## ordered Mg0.5Zn0.5O (space group R3m, rhombohedral), N_O center (next to 3 Mg and 1 Zn), +3% equibiaxial strain in (0001) ∥ cubic {111}, replacing 1 in every 14
DFT (PBE) results
a: 3.369 angstrom
lattice parameter c: 15.56 angstrom
average nearest-neighbor distance at the 4-coordinate dopant site: 2.061 angstrom
volumetric strain based on volume per atom: -0.064 %

## Ga2AlSb3 (space group Pm, monoclinic)
r2SCAN meta-GGA results
a: 7.538 angstrom
b-axis lattice constant: 4.352 angstrom
lattice parameter c: 10.64 angstrom

## InGa2As3 (space group P3m1)
r2SCAN meta-GGA results
a: 4.096 angstrom
lattice parameter c: 20.34 angstrom

## ZrSiC2 (space group P63mc, hexagonal)
DFT (PBEsol) results
a: 3.283 angstrom
lattice parameter c: 11.22 angstrom

## ordered AlSb0.25As0.75 (space group P-42m, tetragonal), (001) biaxial strain, ε∥ = +1.5%
DFT (PBEsol) results
a: 5.891 angstrom
lattice parameter c: 5.699 angstrom

## CoCu3 (space group Pm-3m)
DFT (PBEsol) results
a: 3.545 angstrom
mass density: 9.306 g/cc
average nearest-neighbor distance ⟨dNN⟩: 2.506 angstrom
shortest interatomic distance: 2.506 angstrom

## ordered Sn0.5Ge0.5O2 (space group Cmmm, orthorhombic), Si_Ge center, 1 in every 4 substituted
DFT (PBEsol) results
a: 6.416 angstrom
b-axis lattice constant: 6.528 angstrom
lattice parameter c: 3.029 angstrom
average nearest-neighbor distance at the 6-coordinate dopant site: 1.842 angstrom
volumetric strain based on volume per atom: -1.926 %

## Zr3NbMo2N6 (space group Cm, monoclinic)
r2SCAN meta-GGA results
a: 15.54 angstrom
b-axis lattice constant: 3.106 angstrom
lattice parameter c: 5.713 angstrom
mass density: 7.737 g/cc
average nearest-neighbor distance ⟨dNN⟩: 2.200 angstrom
angle β between the conventional lattice vectors a and c: 90.42 degrees

## LiPtF6 (space group R-3, rhombohedral)
DFT (PBEsol) results
a: 5.053 angstrom
lattice parameter c: 13.50 angstrom
experiment: a = 5.024, c = 13.623 Å

## ordered Ga0.5Al0.5P (space group P-4m2, tetragonal), Si_Ga center, 1 in every 8 substituted
DFT (PBE) results
a: 3.872 angstrom
lattice parameter c: 5.518 angstrom
average nearest-neighbor distance at the 4-coordinate dopant site: 2.301 angstrom
volumetric strain based on volume per atom: -0.932 %

## LiMgN (space group Pnma)
DFT (PBEsol) results
a: 7.151 angstrom
b-axis lattice constant: 3.480 angstrom
lattice parameter c: 4.990 angstrom
experiment: a = 7.159, b = 3.507, c = 5.014 Å (powder, on the paper's own axes)

## hexagonal close-packed ruthenium, Co_Ru center, 1 in every 36 substituted
DFT (PBE) results
a: 2.714 angstrom
lattice parameter c: 4.285 angstrom
average nearest-neighbor distance at the 12-coordinate dopant site: 2.672 angstrom
volumetric strain based on volume per atom: -0.581 %